CaNi5 (P6/mmm, No. 191), on the lattice of GdNi5 | r²SCAN | net spin moment: 0.4 Bohr magnetons per atom
tetragonal spinel ZnV2O4, +2% biaxial strain in the (100) plane | r²SCAN | net spin moment: 0.0 Bohr magnetons per atom
Mn2CoGe (P4/mmm, No. 123), -3% biaxial strain in the (001) plane | HSE12 (remark: doubtful: it relaxed to a cell whose proportions differ from the given one's by over 8%) | net spin moment: 2.6 Bohr magnetons per atom [experiment: unstrained Mn2CoGe (F-43m): saturation moment per atom 0.7475 μB (polycrystal, 5 K, SQUID)]
ZrMnZn3Hg (R3m, No. 160), +0.8% uniaxial strain along [0001] | HSE06 | net spin moment: 0.3 Bohr magnetons per atom
Ru3RhCo6 (P3m1), +4.5% uniaxial strain along [1-100], other dimensions held | HSE06 | net spin moment: 1.5 Bohr magnetons per atom
Fe3Co3Ni (I4mm), +1.2% biaxial strain in the (110) plane | PBEsol | net spin moment: 1.8 Bohr magnetons per atom
RhCo3 (P-6m2, No. 187), -0.5% uniaxial strain along [0001] | LDA | net spin moment: 1.3 Bohr magnetons per atom
CrFe2Ni5 (I4/mmm, No. 139), -1% biaxial strain in the (001) plane | PBEsol (remark: doubtful) | net spin moment: 0.7 Bohr magnetons per atom
FeCo2Si (P4/mmm, No. 123) | r²SCAN | net spin moment: 1.5 Bohr magnetons per atom [experiment: FeCo2Si (Fm-3m): saturation moment per atom 1.49 μB]
Mn2FeAs (F-43m, No. 216), +3% biaxial strain in the (110) plane, other dimensions held | PBEsol (remark: doubtful) | net spin moment: 0.8 Bohr magnetons per atom
ZrFeBC (P4/nmm, No. 129) | PBEsol (remark: not the ground state) | net spin moment: 0.3 Bohr magnetons per atom
W3VSe8 (P-6m2, No. 187), +1.6% biaxial strain in the (10-10) plane | LDA | net spin moment: 0.1 Bohr magnetons per atom